Simulation summary

| Formula | Symmetry | System | Functional | Remark | Result | measured |
|---|---|---|---|---|---|---|
| monoclinic Hf3Zr4N7 | C2/m | +2% biaxial strain in the (001) plane | MACE-MPA-0 (machine-learned potential) | - | average volume per atom 12.3 Å³ per atom | - |
| In3GaN3As | P3m1 | - | PET-OMAD-S (machine-learned potential) | without LO-TO splitting | highest-frequency Γ mode without LO–TO splitting 553 cm-1 | - |
| orthorhombic GaCuO2 | Cmc21 | +4.5% biaxial strain in the (010) plane | rev-vdW-DF2 | - | average volume per atom 12.2 Å³ per atom | unstrained GaCuO2 (R-3m): volume = 11.32 Å³/atom (diffraction) |
| tetragonal ZnCuMg2O4 | P4/mmm | on the lattice of Mg2CdZnO4 | r²SCAN | - | average DOS within approximately ±0.2 eV of the Fermi level 0.151 states/eV per atom | - |
| rock-salt ScS | - | -1% biaxial strain in the (001) plane | MACE-MPA-0 (machine-learned potential) | without LO-TO splitting | highest-frequency Γ mode without LO–TO splitting 306 cm-1 | - |
| ferroelectric NbLiO3 | R3c | -1% uniaxial strain along [1-100] | r²SCAN | - | min. optical phonon freq. at Γ (imag. as negative) 156.7 cm-1; orientationally averaged electronic relative permittivity εr,∞ 4.905; n_avg (long-wavelength limit, mean over directions) 2.215 | unstrained NbLiO3 (R3c): electronic permittivity = 4.5 (single crystal, at 1060 nm, square of refractive index at 1.06 um), refractive index = 2.3 (at 488 nm, 298 K) |
| orthorhombic Mo2TiWTe8 | Pmm2 | - | r²SCAN | doubtful: it includes the strain energy of another functional's geometry | formation energy -0.31 eV/atom | - |
| orthorhombic Al4PAs3 | Pmm2 | - | r²SCAN | - | density ρ 3.394 g/cc; ⟨dNN⟩ 2.416 Å; unit-cell edge length a 3.977 Å; lattice parameter b 7.955 Å; lattice parameter c 5.623 Å; ⟨dNN⟩ (Al site, 4-fold coordination) 2.436 Å | - |
| trigonal VTaN2 | P3m1 | - | PBE | - | density ρ 9.028 g/cc; ⟨dNN⟩ 1.910 Å; unit-cell edge length a 3.094 Å; lattice parameter c 5.767 Å; ⟨dNN⟩ (Ta site, 4-fold coordination) 2.097 Å | - |
| Co3Pt2Cu3 | P4mm | -3% biaxial strain in the (001) plane, other dimensions held | PBEsol | - | computed bandgap energy 0.00 eV | - |
| hexagonal SiGe | P-6m2 | -2% uniaxial strain along [11-20] | Tersoff (force field) | - | average volume per atom 21.0 Å³ per atom | - |
| hexagonal close-packed Pd | - | - | PET-OMAD-S (machine-learned potential) | - | polycrystalline shear modulus in the Voigt-Reuss-Hill approximation 34.23 GPa; E_Hill 97.03 GPa; elastic constant C11 254.2 GPa; elastic constant C12 202.8 GPa; elastic constant C13 141.1 GPa; elastic constant C33 285.2 GPa | Pd (fcc, Fm-3m): shear modulus = 43.5 GPa, Young's modulus = 123 GPa |
| cubic SnCuLi2 | F-43m | - | PET-OMat-S (machine-learned potential) | without LO-TO splitting | highest-frequency Γ mode without LO–TO splitting 371 cm-1 | - |
| monoclinic VMoTa2C4 | C2/m | - | MACE-MPA-0 (machine-learned potential) | - | polycrystalline shear modulus in the Voigt-Reuss-Hill approximation 186.5 GPa; E_Hill 473.8 GPa; polycrystalline Poisson's ratio ν (Hill average) 0.270; aggregate compressional wave velocity VP 7.335 km/s; polycrystalline shear wave velocity 4.116 km/s; Debye characteristic temperature from elastic data 622.8 K | - |
| CuSbS2 | Pnma | - | PBEsol | - | unit-cell edge length a 6.010 Å; lattice parameter b 3.765 Å; lattice parameter c 14.14 Å; density ρ 5.179 g/cc; ⟨dNN⟩ 2.321 Å; smallest first-neighbour distance of copper 2.257 Å | a = 6.018, b = 3.796, c = 14.495 Å (diffraction, on the paper's own axes), density = 5.011 g/cm³ (chalcostibite, calculated from X-ray cell) |
| VRu5Co4 | P4/mmm | - | PBEsol | - | average volume per atom 12.2 Å³ per atom | - |
| trigonal SnSi5C6 | P3m1 | -2.4% biaxial strain in the (0001) plane, other dimensions held | GFN1-xTB (tight binding) | - | directionally averaged hole effective mass (harmonic mean) 1.193 m_0; E(ε) − E(0) 23.28 meV/atom; average of the two in-plane principal stresses (tension taken as positive) -14.11 GPa | - |
| beta-SiC | - | +1.5% biaxial strain in the (110) plane | GFN1-xTB (tight binding) | - | average volume per atom 11.5 Å³ per atom | unstrained SiC (F-43m): volume = 10.35 Å³/atom (diffraction) |
| Na2CuBr3 | P-3m1 | - | HSE06 | - | computed bandgap energy 3.24 eV | - |
| TiTaCo8Cu2 | R3m | -3% uniaxial strain along [0001] | PBEsol | - | average DOS within approximately ±0.4 eV of the Fermi level 1.237 states/eV per atom; spin polarization P close to the Fermi level -46.61 %; maximum spin magnetic moment on a single atom 1.074 μB; E(ε) − E(0) 9.185 meV/atom; uniaxial tensile stress (negative in compression) -8.591 GPa | - |
| monoclinic Sn5CdO6 | Cm | +1.5% uniaxial strain along [100] | LDA | - | computed bandgap energy 0.28 eV | - |
| orthorhombic Co2RhRu | Cmmm | +0.8% biaxial strain in the (001) plane | PBEsol | - | longest Co bond length in the first coordination shell 2.606 Å; strain along the (001) plane normal -0.510 % | - |
| monoclinic ZnHg2CdS4 | Cm | +4.5% shear strain between [010] and [100] | PET-MAD-S 1.6 (machine-learned potential) | - | E(ε) − E(0) 2.032 meV/atom; tangential stress 0.592 GPa | - |
| monoclinic NbTaLiNaO6 | C2 | -1% biaxial strain in the (100) plane | PBE | - | longest Na bond length in the first coordination shell 2.474 Å; strain along the (100) plane normal 0.454 % | - |